Simulation summary

1. V2Al5Fe in P-4m2: PBEsol+DMFT (remark: not the ground state) largest long-lived d-shell local moment in the paramagnetic state 1.249 Bohr magnetons, maximum equal-time d-shell moment 2.064 Bohr magnetons, quasiparticle mass renormalization 1.867
2. famatinite-type In<sub>0.75</sub>Ga<sub>0.25</sub>As, +3% uniaxial strain along [001], other dimensions held: DFT (r2SCAN) strain energy E<sub>s</sub> 6.466 meV atom⁻¹, uniaxial stress σ (positive in tension) 2.551 GPa
3. ordered Mg<sub>0.5</sub>Zn<sub>0.5</sub>Se in P3m1, +4.5% uniaxial strain along [0001]: TASK computed band-gap energy 3.17 eV
4. Ta<sub>3</sub>Mg<sub>2</sub>O<sub>8</sub> in C2/m: hybrid DFT (HSE06) (remark: doubtful: a missing or small moment may come from starting with too little spin, or none) computed band-gap energy 0.00 eV
5. HgPb<sub>4</sub>Se<sub>2</sub>Te<sub>3</sub> in I4mm: DFT-PBEsol computed band-gap energy 0.00 eV
6. ordered RbSbTe<sub>0.5</sub>Se<sub>1.5</sub> in P1: DFT-PBEsol atomic volume 37.4 Å^3/atom
7. Al<sub>6</sub>NiRhCo<sub>4</sub> in Imm2, -1% uniaxial strain along [001]: DFT-PBEsol density of states within about 0.4 eV of the Fermi energy 0.515 states/eV per atom, spin polarization near the Fermi level 7.02 %, largest single-site spin moment (m<sub>max</sub>) 0.227 Bohr magnetons, strain energy E<sub>s</sub> 0.802 meV atom⁻¹, uniaxial stress σ (positive in tension) -2.281 GPa
8. Ga<sub>4</sub>Mn in Im-3m, +1% biaxial strain in the (110) plane: MVS (remark: not the ground state) density of states within about 0.2 eV of the Fermi energy 0.374 states/eV per atom, spin polarization near the Fermi level 73.30 %, largest single-site spin moment (m<sub>max</sub>) 1.137 Bohr magnetons [measured: Ga4Mn (Im-3m): ordered moment = 0.8 μB (for Mn, at 1.5 K, by neutron powder diffraction, on a polycrystal)]
9. Fe4B3 in C2/c, +4.5% shear strain between [001] and [010]: r2SCAN+rVV10 density of states within about 0.4 eV of the Fermi energy 0.474 states/eV per atom, spin polarization near the Fermi level -28.50 %, largest single-site spin moment (m<sub>max</sub>) 2.239 Bohr magnetons
10. Ni<sub>2</sub>Nb<sub>3</sub> in P6<sub>3</sub>/mmc: DFT (r2SCAN) atomic volume 16.5 Å^3/atom
11. L11 PtCu in R-3m, +1.6% biaxial strain in the (10-10) plane: EAM (force field) strain energy E<sub>s</sub> 4.348 meV atom⁻¹, average in-plane stress (tensile positive) 3.385 GPa
12. MgCu2GeSe4 in I-4: PET-OMAD-S (machine-learned potential) single-crystal elastic constant C44 31.54 GPa, ν<sub>VRH</sub> 0.335, longitudinal wave speed c<sub>L</sub> in a polycrystal 4.277 km/s, shear sound speed (polycrystalline) 2.129 km/s, Θ<sub>D</sub> (elastic) 252.9 K
13. Al<sub>7</sub>Ti in Fm-3m, -1% biaxial strain in the (001) plane: DFT-PBEsol atomic volume 15.8 Å^3/atom
14. Al3GaN4 in Pm-3m: SCAN median optical transition energy 9.818 eV
15. Mg2Zn3SSe4 in R3m, -3% biaxial strain in the (10-10) plane: DFT (r2SCAN) electron effective mass m* 0.19 m0
16. CaSrGeO<sub>4</sub> in Cmcm: rigid-ion Morse (force field) atomic volume 12.4 Å^3/atom
17. Ti5MoCo4 in P4/mmm, +0.75% biaxial strain in the (001) plane: SevenNet-0 (machine-learned potential) atomic volume 13.8 Å^3/atom
18. PtRu in Pmma: DFT (r2SCAN) computed band-gap energy 0.00 eV
19. C<sub>22</sub>H<sub>14</sub>N<sub>2</sub> in P2<sub>1</sub>/c, at 6 GPa: HISS computed smallest direct gap 2.733 eV
20. Sn<sub>3</sub>Hf<sub>2</sub>S<sub>6</sub>Se<sub>4</sub> in P3m1: HSE06+D3 a-axis length 3.693 Å, unit-cell parameter c 30.92 Å, calculated density 5.555 g cm⁻³, average nearest-neighbor distance 2.587 Å, smallest first-neighbour distance of selenium 2.662 Å, longest Se bond length in the first coordination shell 2.664 Å
21. AgPt<sub>4</sub>Ba in F-43m: PET-OMat-S (machine-learned potential) atomic volume 19.8 Å^3/atom
22. LaBaPSe in R3m: DFT-PBEsol lowest optical phonon frequency at Γ (imaginary shown as negative) 80.98 cm⁻¹
23. ZnCd<sub>2</sub>O<sub>2</sub>Cl<sub>2</sub> in C2/m: DFT (r2SCAN) atomic volume 17.5 Å^3/atom
24. RbAlI4O12 in C2: hybrid DFT (HSE06) atomic volume 17.1 Å^3/atom